First-principles data

Calculations on Cu3Ti2 (space group P4/nmm, No. 129) ((001) in-plane biaxial strain of +3.6%, no out-of-plane cell relaxation) with r²SCAN yield an electronic density of states near the Fermi level (within about 0.2 eV) of 0.363 states/eV per atom, a spin polarization around the Fermi energy of -3.21 %, a highest spin magnetic moment among all atomic sites of 0.354 Bohr magnetons and an average of the two in-plane principal stresses (tension taken as positive) of 10.06 GPa.

With r2SCANh, we obtain for BiCa2CdP (space group Cmc2_1, No. 36) (ε_[100] = -2.25%, uniaxial) a computed bandgap energy of 0.8 eV.

With PBEsol, we obtain for LuAuO2 (space group R-3m) a hole effective mass (harmonic mean over directions) of 0.459 m0, a Voigt–Reuss–Hill shear modulus of 31.44 GPa, an E_Hill of 87.41 GPa, an elastic tensor component C11 of 182.8 GPa and an elastic tensor component C12 of 68.35 GPa.

Calculations on AlSbSeZn (space group R3m, No. 160) with HSE06 yield a computed bandgap energy of 1.0 eV.

Calculations on AgAu2In2Ni3 (space group Amm2, No. 38) with PET-OMat-S (machine-learned potential) yield a compression modulus of 128 GPa.

Calculations on Ti3SnO8 (space group P2) (+1.5% uniaxial strain along [100]) with r²SCAN yield a hole effective mass (harmonic mean over directions) of 2.334 m0, a strain energy per atom of 1.407 meV/atom and an applied uniaxial stress (σ > 0 for tension) of 2.978 GPa.

Calculations on PbCdSe2 (space group P3m1) with GW (G₀W₀@HSE06) yield a computed E_g (direct) of 2.035 eV.

With r²SCAN, we obtain for Fe2S3 (space group P-31c) a net magnetization of 0.4 μB per atom.

Calculations on zinc telluride (space group P6_3/mmc, No. 194) (under 4 GPa) with revTPSS yield a volume per atom of 26 Å³/atom. Experiment gives ZnTe (F-43m) at ambient pressure a volume of 28.08 Å³/atom (diffraction).

Calculations on AgNiPt5 (space group R3m, No. 160) with PET-OMat-S (machine-learned potential) yield a compression modulus of 203 GPa.

Calculations on La2In2O4I3Br (space group I4mm) with rev-vdW-DF2 yield a CBM effective mass of 0.36 m0.

Calculations on HfRuSi (space group P-62m, No. 189) with r²SCAN yield a lattice parameter a of 6.623 angstrom, a c lattice constant of 3.664 angstrom, a ρ_calc of 11.01 g/cm3 and a mean NN distance of 2.558 angstrom. As measured, it has a = 6.643, c = 3.646 Å.

Calculations on BiCr2Te6 (space group P-31m, No. 162) with SCAN+rVV10 (remark: doubtful: it includes the strain energy of another functional's geometry) yield an E_f of -0.2 eV atom⁻¹.

With HSE12s, we obtain for ordered Al0.5Ga1.5Sn2O7 (space group P1, No. 1) a computed E_g (direct) of 3.707 eV.

Calculations on C6H2Cl2N2O (space group P212121) (on the lattice of C6H2Br2N2O) with rVV10 (remark: doubtful) yield a hole effective mass (harmonic mean over directions) of 8.904 m0.

With PET-OMAD-S+D3(BJ) (machine-learned potential), we obtain for GaIn5Se6 (space group Cm, No. 8) (remark: without LO-TO splitting) a highest optical phonon frequency at Γ of 259 cm^-1.

Calculations on Fe2Sn3V (space group Cmmm, No. 65) with TM yield a computed bandgap energy of 0.0 eV.

With r²SCAN, we obtain for B2Ni2Y (space group Fddd, No. 70) (ε_[001] = +1%, uniaxial) a lattice parameter a of 5.776 angstrom, a lattice parameter b of 9.042 angstrom, a c lattice constant of 9.385 angstrom, a ρ_calc of 6.177 g/cm3, a mean NN distance of 2.115 angstrom and a shortest Y–neighbor distance in the first coordination shell of 2.826 angstrom.

With HISS, we obtain for Fe7Nb6 (space group R-3m, No. 166) (under 4 GPa) a computed bandgap energy of 0.0 eV.

With r²SCAN, we obtain for As3Be4Na (space group P4/mmm, No. 123) a hole effective mass (harmonic mean over directions) of 0.300 m0.

Calculations on Ti3IrNi3Si5 (space group R3m) (+2% biaxial strain in the (0001) plane) with PBEsol yield an electronic density of states near the Fermi level (within about 0.4 eV) of 0.515 states/eV per atom, a strain energy per atom of 8.956 meV/atom and an average of the two in-plane principal stresses (tension taken as positive) of 4.638 GPa.

With rVV10, we obtain for C10H8Br2Fe (space group P2_1, No. 4) (under 4 GPa) a volume per atom of 10 Å³/atom. In experiments on C10H8Br2Fe (P21) at ambient pressure, the volume is 11.53 Å³/atom (100 K, diffraction).

Calculations on Al2Cu3Nb2Rh (space group P3m1, No. 156) with PBEsol yield an electronic density of states near the Fermi level (within about 0.2 eV) of 0.466 states/eV per atom.

Calculations on Ag6AuCuSc4 (space group I4mm, No. 107) with r²SCAN yield a volume per atom of 18 Å³/atom.